## monoclinic RbAgAlF6 (C2)
SOGGA results
volume per atom: 16.9 Å^3/atom

## delafossite CuGaO2 (R-3m)
SCAN results
calculated bandgap: 1.21 eV
experimental value: band gap 2.55 eV (powder, optical absorption)